With PET-OMat-S (machine-learned potential), we obtain for zinc-blende ZnS in F-43m (-0.75% biaxial strain in the (110) plane) a volume of 20 Å³/atom. As measured, unstrained ZnS (F-43m) has a volume of 20.51 Å³/atom (diffraction).